Formula & Symmetry & Case & Method & Result & experimental value \\
\hline
Hf2N2S & P63/mmc & - & HSE06@PBE & calculated band gap Eg 1.9 eV & - \\
MgSiN2 & R3m, No. 160 & on the lattice of MgGeN2 & HSE03 & calculated minimum direct band gap 2.234 eV & MgSiN2 (Pna21): smallest direct gap 6.35 eV (film, optical transmittance) \\